We ran PBEsol0 on CdAlSbSe (space group R3m) and found that its computed minimum direct energy gap is 1.728 eV.
When AsCl2Br (space group P1) (at 4 GPa) is calculated with r²SCAN+D3(BJ), the average volume per atom is 25 A^3/atom.
When NiPtCu8 (space group P4/m) is calculated with WC, the electronic density of states near the Fermi level (within about 0.4 eV) is 0.464 states/eV per atom.
When MgCd3S2Se2 (space group Fmm2) is calculated with rMGGAC, the average electron effective mass is 0.21 mₑ.
We ran DFT (PBEsol) on SrCaPCl (space group P3m1) and found that its enthalpy of formation is -1.7 eV/atom.
When ordered NaHgTe0.5Se0.5 (space group C2/m) is calculated with r2SCAN meta-GGA, the average volume per atom is 31 A^3/atom.
When In2Al2N3As (space group Cmm2) (at 4.5 GPa) is calculated with PET-OMat-S (machine-learned potential), the average volume per atom is 15 A^3/atom.
We ran DFT-LDA on Li2AuCuTe2 (space group P-6m2) (remark: doubtful: it includes the strain energy of another functional's geometry) and found that its enthalpy of formation is -0.4 eV/atom.
When KMnSe2 (space group I-4m2) is calculated with r2SCAN meta-GGA, the average volume per atom is 27 A^3/atom.
We ran r²SCAN-L on MoCuAl (space group P4/nmm) and found that its electronic density of states near the Fermi level (within about 0.2 eV) is 0.392 states/eV per atom.
We ran B3LYP on In2C3N6 (space group C2/m) (+1.5% [100] uniaxial strain) and found that its computed minimum direct energy gap is 3.157 eV.
When HfTaW2C4 (space group Cmmm) (at the lattice parameters of HfTaNb2C4) is calculated with r2SCAN meta-GGA, the electronic density of states near the Fermi level (within about 0.2 eV) is 0.365 states/eV per atom.
When LiZnAs (F-43m) is measured, the density is 4.58 g/cm³ (zincblende) and a = 5.939 Å (powder, X-ray diffraction). We ran r2SCAN meta-GGA on half-Heusler lithium zinc arsenide (space group F-43m) and found that its volumetric mass density is 4.748 g/cc, its mean nearest-neighbour distance is 2.557 Å, its a-axis lattice constant is 5.906 Å and its ⟨d_NN⟩ (As site, 8-fold coordination) is 2.557 Å.
When ordered Fr3OI0.5Br0.5 (space group P-6m2) is calculated with DFT (PBEsol) (remark: without LO-TO splitting), the ω_max(Γ) is 302 1/cm.
When ordered Mg0.25Zn0.75S0.75Te0.25 (space group P3m1) is calculated with HSE06 hybrid DFT, the average electron effective mass is 0.20 mₑ.
When Cu2CrO2 (space group P-3m1) is calculated with HSE06 hybrid DFT (remark: not the ground state), the computed VBM–CBM gap is 0.0 eV.